{"compound": "rock salt ZnO", "system": "-0.5% axial strain in the [001] direction", "method": "r²SCAN", "volume [Å³ per atom]": 9.7, "experimental value": "unstrained ZnO (P63mc): volume 11.90 Å³/atom (293 K, diffraction)"}